| crystal | symmetry | system | lab value | method | remark | result |
|---|---|---|---|---|---|---|
| AlGaP₂Te₄Se₄ | P1 | +0.5% [100] uniaxial strain | - | TASK | - | theoretical minimum direct energy gap 1.516 eV |
| Ti₂CoPd | P4/mmm | - | - | DFT-PBEsol | - | cell volume per atom 14 Å³ per atom |
| C₄H₁₂Br₄FeP | F4̄3m | pressure: 1 GPa | - | HISS | doubtful | effective mass of electrons 1.89 m_e |
| HfZr₄Zn₅ | P4/mmm | +0.8% [100] uniaxial strain | - | DFT-HSE06 | - | electronic density of states near the Fermi level (within about 0.2 eV) 0.196 states/eV per atom; elastic strain energy 0.245 meV atom⁻¹; uniaxial tensile stress (negative in compression) 0.573 GPa |
| Pd2Pt6In | Imm2 | +1.5% biaxial strain in the (100) plane | - | DFT-r2SCAN | - | lattice parameter a 3.847 angstrom; cell length b 8.558 angstrom; c-axis lattice parameter 8.570 angstrom; ρ_calc 17.63 g/cm^3; avg. NN distance rNN 2.776 angstrom; minimum first-shell distance around In 2.778 angstrom |
| In3PAsSb | Pm | +2% biaxial strain in the (001) plane | - | DFT-r2SCAN | - | lattice parameter a 7.747 angstrom; cell length b 4.459 angstrom; c-axis lattice parameter 10.60 angstrom; ρ_calc 5.189 g/cm^3; avg. NN distance rNN 2.650 angstrom; minimum first-shell distance around As 2.632 angstrom |
| AuSe | I4/m | - | AuSe (C2/m): volume 23.02 Å³/atom (diffraction) | N12 | - | cell volume per atom 25 Å³ per atom |
| CrNi12Sn3 | P4/mmm | - | - | DFT-r2SCAN | - | theoretical VBM–CBM gap 0.0 eV |
| Cd₄ZnS₅ | R3m | - | - | DFT-r2SCAN | - | heat of formation -0.8 eV per atom |
| Cd₅S₂SeTe₂ | I4mm | - | - | WC | doubtful: it includes the strain energy of another functional's geometry | heat of formation -0.4 eV per atom |
| ZrTiSe2Te2 | P3m1 | at 3 GPa | - | r2SCAN+rVV10 | - | electronic density of states near the Fermi level (within about 0.2 eV) 0.297 states/eV per atom |
| InAl5As4Bi2 | P3m1 | - | - | SOGGA | without LO-TO splitting | maximum zone-center phonon frequency (no LO-TO splitting) 345 cm^-1 |
| Ag₂CuSn₂ | I4/mmm | - | - | DFT-r2SCAN | - | cell volume per atom 20 Å³ per atom |
| Mg₃PtAu₂ | P4/mmm | - | - | OFR2 | - | cell volume per atom 16 Å³ per atom |
| Mg₅ZrTa₃ | C2/m | C2/m-type order, 43% pairs of dissimilar atoms | - | DFT-r2SCAN | - | heat of formation 0.1 eV per atom |
| rock-salt GaTe | - | uniaxial strain ∥ [001]: +1.5%, transverse dimensions constant | - | DFT-r2SCAN | - | avg. NN distance rNN 2.930 angstrom; minimum first-shell distance around Te 2.930 angstrom; maximum first-shell bond length around tellurium 2.974 angstrom |
| SrMnAs | P4/nmm | at 4.5 GPa | - | DFT-PBEsol | - | electronic density of states near the Fermi level (within about 0.2 eV) 0.450 states/eV per atom; spin polarization near the Fermi level -32.66 %; G_VRH 30.22 GPa; aggregate Young's modulus Y (VRH) 74.45 GPa; elastic modulus C11 135.3 GPa; elastic modulus C12 74.94 GPa |
| Co₃Ni₂ | P4/mmm | - | - | BEEF-vdW | - | heat of formation 0.0 eV per atom |
| Cr₄AgZnS₈ | F4̄3m | - | - | DFT-PBEsol | - | elastic modulus C44 34.27 GPa; largest atomic spin magnetic moment 2.632 μB; isotropic Poisson ratio (VRH) 0.361; polycrystalline longitudinal sound velocity 5.635 km/s; transverse acoustic velocity vT in polycrystalline form 2.626 km/s; Debye temperature from elastic constants 339.2 K |
| MgHF | Ima2 | - | - | RPA@r2SCAN | - | ΔE vs. Pmn21 order -3.455 meV atom⁻¹ |
| Na2Bi2O2SSe | P4mm | - | - | TASK | - | effective mass of electrons 0.29 m_e |
| YCrGa₅ | P4/mmm | without spin polarization | - | DFT-r2SCAN | - | electronic density of states near the Fermi level (within about 0.4 eV) 0.716 states/eV per atom; energy difference ΔE relative to the ferromagnetically initialised solution 852.5 meV per Cr atom |
| AgCuInGaSe₄ | I4̄ | (100)-plane biaxial strain: +3% | - | PBEsol+D3(BJ) | - | theoretical VBM–CBM gap 0.0 eV |
| SrSnS₂ | Amm2 | - | - | AM05 | - | heat of formation -1.2 eV per atom |
| WIrO₄ | Cmmm | (100)-plane biaxial strain: +1% | - | DFT (LDA) | - | electronic density of states near the Fermi level (within about 0.2 eV) 0.286 states/eV per atom; elastic strain energy 4.614 meV atom⁻¹; average of the two in-plane principal stresses (tension taken as positive) 6.647 GPa |
| Mg₆SSe₂Te₃ | Pm | - | - | PET-OMAD-S (machine-learned potential) | - | lowest optical phonon frequency at Γ (imaginary shown as negative) 34.26 cm^-1 |
| Ag12NiIn3 | P4/mmm | -2.4% uniaxial strain along [001] | - | DFT-PBEsol | - | theoretical VBM–CBM gap 0.0 eV |
| Pb₄CdSeTe₄ | I4/mmm | - | - | SevenNet-l3i5 (machine-learned potential) | - | heat of formation -0.4 eV per atom |
| Cu₂InBTe₄ | I4̄ | - | - | GW (G0W0 from HSE06) | - | theoretical VBM–CBM gap 1.6 eV |
| ZnTiO3 | R-3 | - | - | DFT-r2SCAN | - | heat of formation -2.7 eV per atom |
| HfSe₂ | Pnma | - | - | PET-OMat-S (machine-learned potential) | doubtful: it includes the strain energy of another functional's geometry | heat of formation -1.1 eV per atom |
| TiAg | Pm-3m | - | - | EV93 | doubtful | net spin moment 0.6 μ_B/atom |